Computed values

crystal & space group & theory & remark & result & observed \\
\hline
α-tin & - & GFN1-xTB (tight binding) & without LO-TO splitting & highest optical phonon frequency at Γ 214 1/cm & Sn (alpha-Sn, diamond structure, Fd-3m): highest zone-centre phonon = 197 cm⁻¹ (film, Raman spectroscopy) \\
NbWIr$_{6}$ & P-6m2 & revPBE & - & computed E$_{gap}$ 0.00 eV & - \\